## K3La2Sb3 (Cmcm)
DFT-HSE06 results
calculated least direct gap: 0.85 eV

## half-Heusler MgCuBi
DFT-r2SCAN results
net moment: 0.00 μB per atom

## Zn(OH)2·3H2O (Cc)
r2SCAN+rVV10 results
density: 2.45 g/cm³
energy above competing phases: 18 meV/atom
cohesive energy: 3.61 eV/atom

## monoclinic Rb2CuBeBr6 (P21/m, no. 11)
r2SCAN+rVV10 results
largest atomic moment: 0.49 μB
magnetisation: 0.00 T
lead of parallel spins over the best other order: -22 meV per magnetic atom

## cubic LiAu3 (Pm-3m, no. 221)
DFT-r2SCAN results
volume: 16.3 Å³ per atom
observed: volume = 15.68 Å³/atom (diffraction)

## orthorhombic iron palladium (FePd) (Pmmm, no. 47), double counting: fixed, kelvin: 600
PBEsol+DMFT at 600 K with a fixed double counting, paramagnetic results
paramagnet's gap by DMFT: 0.0 eV
paramagnet's largest lasting local moment along one axis by DMFT: 2.9 μB
largest instantaneous local moment along one axis by DMFT: 3.06 μB

## BiNbSe2Br5 (F222)
r2SCAN+D4 results
energy of formation: -0.81 eV per atom

## monoclinic MnBO3 (C2/c, no. 15)
DFT-r2SCAN results
energy of formation: -2.32 eV per atom

## BiCdS2Cl (Pnma)
r2SCAN+D3 results
density: 5.93 g/cm³
energy above competing phases: -30 meV/atom

## cubic MgCoO2 (Fd-3m, no. 227)
r2SCAN+U results
density: 5.03 g/cm³
energy above competing phases: 8 meV/atom

## rhombohedral SrSn2Sb2 (R-3m, no. 166)
DFT-r2SCAN results
volume: 32.8 Å³ per atom

## B6S (R-3m)
DFT-HSE06 results
calculated least direct gap: 2.96 eV

## orthorhombic CaEuZr2O6 (Pmc21, no. 26)
r2SCAN+U, with Eu²⁺ and U = 5 eV results
position of the lowest empty 4f level by r2SCAN+U: 13.3 eV
position of the highest filled 4f level by r2SCAN+U: 2.5 eV

## HfTaGaC (R3m)
DFT-r2SCAN results
bulk modulus: 176 GPa

## monoclinic FeOCl·2H2O (P2/c, no. 13)
r2SCAN+rVV10 results
volume: 10.2 Å³ per atom

## trigonal palladium thiophosphate (Pd3P2S8) (P-3m1, no. 164)
DFT-r2SCAN results
density: 3.36 g/cm³
energy above competing phases: -60 meV/atom
cohesive energy: 3.68 eV/atom